{"compound": "vacancy-ordered double perovskite Rb2SnBr6", "method": "DFT-r2SCAN", "volume [Å³/atom]": 34.6}
{"compound": "AlCu intermetallic", "space_group": "P-6m2, No. 187", "method": "DFT-r2SCAN", "volume [Å³/atom]": 13.3, "measured": "AlCu (C2/m): volume = 14.03 Å³/atom (diffraction)"}
{"compound": "wurtzite CdO", "space_group": "P63mc, No. 186", "method": "PET-OMat-S (machine-learned potential)", "volume [Å³/atom]": 17.1, "measured": "CdO (Fm-3m): volume = 12.94 Å³/atom (diffraction)"}
{"compound": "SbNbO4", "space_group": "Cmmm, No. 65", "system": "under an applied pressure of 8 GPa", "method": "PET-OMat-S (machine-learned potential)", "volume [Å³/atom]": 13.2, "measured": "SbNbO4 (Pna21) at ambient pressure: volume = 13.47 Å³/atom (diffraction)"}
{"compound": "ordered Ta0.5Nb0.5STe", "space_group": "P-6m2, No. 187", "system": "under biaxial strain of -1.5% in the (0001) plane", "method": "PBE+D3(BJ)", "volume [Å³/atom]": 20.7}
{"compound": "ordered Hf0.5Ti0.5S2", "space_group": "P-3m1, No. 164", "system": "under biaxial strain of -1% in the (0001) plane", "method": "optB88-vdW", "volume [Å³/atom]": 20.6}
{"compound": "IrAl5", "space_group": "R-3c", "system": "+1.6% biaxial strain in the (0001) plane", "method": "RPBE", "volume [Å³/atom]": 15.5}
{"compound": "Pb2HfRuO6 (lead hafnium ruthenium oxide)", "space_group": "P4/mmm, No. 123", "system": "under an applied pressure of 9 GPa", "method": "DFT-PBE", "volume [Å³/atom]": 12.9}
{"compound": "RuPtNi2Ge4 (ruthenium platinum nickel germanide)", "space_group": "Pm, No. 6", "method": "DFT-PBEsol", "volume [Å³/atom]": 14.5}
{"compound": "WCrSi4 (tungsten chromium silicide)", "space_group": "Cmmm, No. 65", "system": "under biaxial strain of +0.8% in the (001) plane", "method": "DFT (LDA)", "volume [Å³/atom]": 12.6}
{"compound": "AgScBr4 (silver scandium bromide)", "space_group": "R-3m, No. 166", "method": "PBE+D3(BJ)", "volume [Å³/atom]": 25.5}
{"compound": "MoSSe", "space_group": "P-6m2, No. 187", "method": "MACE-MPA-0+D3(BJ) (machine-learned potential)", "volume [Å³/atom]": 19.0}
{"compound": "GeSb2S4", "space_group": "I-4m2, No. 119", "method": "DFT (LDA)", "volume [Å³/atom]": 22.5}
{"compound": "TaW2MoS8 (tantalum tungsten molybdenum sulfide)", "space_group": "P3m1, No. 156", "system": "+1.5% [1-100] uniaxial strain", "method": "PBE+D3(BJ)", "volume [Å³/atom]": 17.9}
{"compound": "Na2VGe3O9", "space_group": "P63/m, No. 176", "method": "PBE+U", "volume [Å³/atom]": 13.7}
{"compound": "chalcopyrite CuInSe2", "space_group": "I-42d", "method": "DFT-PBEsol", "volume [Å³/atom]": 24.1, "measured": "volume = 24.30 Å³/atom (293 K, diffraction)"}
{"compound": "ordered Si0.5Ge0.5", "space_group": "Cm, No. 8", "system": "under biaxial strain of +2% in the (001) plane", "method": "r2SCAN+rVV10", "volume [Å³/atom]": 22.0}
{"compound": "LiAgGa2S4 (lithium silver gallium sulfide)", "space_group": "I-42m, No. 121", "system": "under biaxial strain of +2.4% in the (001) plane", "method": "PET-OMat-S+D3(BJ) (machine-learned potential)", "volume [Å³/atom]": 20.6}
{"compound": "WMoO6", "space_group": "P4mm", "system": "+1.6% uniaxial strain along [100]", "method": "DFT-PBE", "volume [Å³/atom]": 14.5}
{"compound": "Nb2AlC MAX phase", "space_group": "P63/mmc", "method": "PET-OMat-S (machine-learned potential)", "volume [Å³/atom]": 14.8}
{"compound": "HfMoN2 (hafnium molybdenum nitride)", "space_group": "P-6m2, No. 187", "method": "DFT-PBE", "volume [Å³/atom]": 11.0}
{"compound": "ordered Zr0.25Ti0.75Si0.5Ge0.5", "space_group": "Pm, No. 6", "method": "DFT-r2SCAN", "volume [Å³/atom]": 16.1}
{"compound": "HfZrTaN3 (hafnium zirconium tantalum nitride)", "space_group": "P3m1, No. 156", "method": "DFT-PBEsol", "volume [Å³/atom]": 11.2}
{"compound": "CoSn2Si (cobalt tin silicide)", "space_group": "Cmce, No. 64", "method": "DFT-PBE", "volume [Å³/atom]": 18.5}